TiMoC$_2$ [No. 166]
functional: PET-OMat-S (machine-learned potential)
volume: 10 Å³/atom

Li2ZrMoO6 [R3]
functional: MACE-MPA-0 (machine-learned potential)
volume: 11 Å³/atom

Al$_2$NP [No. 160], ε$_{biax}$ = +2% in the (11$\bar{2}$0) plane
functional: PET-OMat-S+D3(BJ) (machine-learned potential)
volume: 15 Å³/atom

InGaSTe [Fmmm]
functional: DFT (LDA)
remark: doubtful: the k-mesh, or the interpolation on it, may be too coarse
volume: 25 Å³/atom

MoSSe [No. 156], ε$_{biax}$ = +3% in the (0001) plane
functional: PBE+D3(BJ)
volume: 19 Å³/atom

LaAgBiSb [No. 129]
functional: DFT-PBE
volume: 28 Å³/atom

AlV$_2$O$_4$ [No. 227], relaxed from Fd-3m
functional: DFT (LDA)
remark: doubtful
volume: 9 Å³/atom
experiment: volume 9.82 Å³/atom (diffraction)

AgSb2 [P21/c]
functional: PBE+D4
volume: 29 Å³/atom

NaCuSe [No. 129], +1% uniaxial deformation along [110]
functional: CHGNet 0.3.0 (machine-learned potential)
volume: 19 Å³/atom
experiment: unstrained NaCuSe (P4/nmm): volume 19.11 Å³/atom (diffraction)

ordered Ba$_{0.5}$Sr$_{0.5}$ZrS$_3$ [No. 187]
functional: DFT-PBEsol
volume: 24 Å³/atom

BaB6 [Pm-3m]
functional: PET-OMat-S (machine-learned potential)
volume: 11 Å³/atom
experiment: volume 11.11 Å³/atom (diffraction)

Ru$_5$Rh [No. 164], ε$_{biax}$ = -1.2% in the (0001) plane
functional: DFT-PBE
volume: 14 Å³/atom

GaAlO$_3$ [No. 167]
functional: DFT-PBE
volume: 10 Å³/atom

cubic BTO [No. 221]
functional: PET-MAD-S 1.6 (machine-learned potential)
volume: 13 Å³/atom
experiment: volume 13.61 Å³/atom (diffraction)

ordered ZnSe$_{0.75}$Te$_{0.25}$ [No. 8]
functional: Stillinger-Weber (force field)
volume: 24 Å³/atom

Sr2ZrSnO6 [C2/m]
functional: MACE-MPA-0 (machine-learned potential)
volume: 14 Å³/atom

hexagonal hafnium diboride
functional: PET-OMAD-S (machine-learned potential)
volume: 10 Å³/atom
experiment: volume 9.90 Å³/atom (diffraction)

cesium hexaiodostannate (Cs$_2$SnI$_6$) [No. 225]
functional: DFT-PBE
volume: 47 Å³/atom
experiment: volume 43.67 Å³/atom (293 K, diffraction)

Pd$_4$Au$_3$Ag$_2$In$_3$ [No. 164], 9 GPa
functional: PET-OMat-S (machine-learned potential)
volume: 17 Å³/atom

InScO$_3$ [No. 155]
functional: DFT-PBEsol
volume: 12 Å³/atom

Li4NiHg2Sn [R3m]
functional: PET-OMat-S (machine-learned potential)
volume: 17 Å³/atom

Sc3In2N5 [C2/m], -0.5% uniaxial strain along [001]
functional: MACE-MPA-0 (machine-learned potential)
volume: 12 Å³/atom

stannite CZTSe
functional: DFT-PBEsol
volume: 23 Å³/atom
experiment: volume 22.93 Å³/atom (diffraction)

GdRe$_4$Si$_6$ [No. 121]
functional: PBE+U
volume: 17 Å³/atom

indium monosulfide (InS) [No. 194]
functional: DFT-PBEsol
volume: 22 Å³/atom
experiment: InS (Pnnm): volume 23.29 Å³/atom (diffraction)

cubic Li3Bi [Fm-3m]
functional: DFT-PBE
volume: 19 Å³/atom

dititanium carbide (Ti$_2$C) [No. 227]
functional: DFT (LDA)
volume: 13 Å³/atom

CuAu-ordered In$_{0.5}$Ga$_{0.5}$Sb [No. 115]
functional: DFT-r2SCAN
volume: 32 Å³/atom

Y$_2$LuScO$_6$ [No. 187]
functional: DFT (LDA)
volume: 13 Å³/atom

Ir [Fd-3m]
functional: MEAM (force field)
volume: 15 Å³/atom
experiment: Ir (Fm-3m): volume 14.15 Å³/atom (diffraction)

Rb2CaH4 [I4/mmm], -1% biaxial strain in the (110) plane
functional: DFT-r2SCAN
volume: 21 Å³/atom
experiment: unstrained Rb2CaH4 (I4/mmm): volume 21.43 Å³/atom (diffraction)

GeBi$_2$Sb$_2$Te$_7$ [No. 164]
functional: rev-vdW-DF2
volume: 32 Å³/atom